Simulation summary

At the r²SCAN+rVV10 level, the (11-20) surface of ZnSiN2 (P3m1) (9.1 Å film) shows an ionization potential of 5.2 eV.
Experimentally, ZnS (phase not stated) has an ionisation energy of 7.5 eV (photothreshold). At the LDA level, 6H-ZnS(10-10) surface (slab thickness = 7.8 Å) shows an ionization potential of 5.3 eV.
When Ge2SSe (alloy, Pnma) is measured, the ionisation energy is 5.6 eV (XPS). At the r²SCAN+rVV10 level, a 2D form of Ge₂SSe (P2₁/m, No. 11) (2L) shows an ionization potential of 4.9 eV.
At the PBE level, Sn₂GeSTe₂(11-20) surface (P3m1, No. 156) (slab thickness = 4.2 Å) shows an ionization potential of 4.7 eV.
In the lab, the (110) surface of GaP (F-43m) shows an ionisation energy of 6.01 eV ((110) face). At the HSE06@PBE level, 3C-GaP(110) surface (slab thickness = 9.6 Å) shows an ionization potential of 5.8 eV.
At the PBE level, a thin film exposing the (010) face of Al₂InP₃ (roughly 12 Å in thickness, a {110} face of the cubic parent, outermost phosphorus substituted with antimony) shows an ionization potential of 4.4 eV.
At the HSE06 level, SnLi₂N₂(11-20) surface (P-3m1, No. 164) (slab thickness = 8.1 Å) shows an ionization potential of 5.0 eV.
At the PBE+D3(BJ) level, a 2D form of BiSbTe₃ (P2/m, No. 10) (2L) shows an ionization potential of 4.8 eV.
According to LDA, a 2D form of GeBi₂Te₄ (R-3m, No. 166) (2L) has an ionization potential of 5.1 eV.
According to HSE06@PBE, a 2D form of Pb₃MgO₄ (I4mm, No. 107) (1 layer thick) (remark: doubtful) has an ionization potential of 5.3 eV.
At the LDA level, the (010) surface of MgCd4STe4 (Cm) (6.9 Å film) shows an ionization potential of 5.7 eV.
At the HSE03 level, a sheet of Zr2S2TeSe shows an ionization potential of 5.6 eV.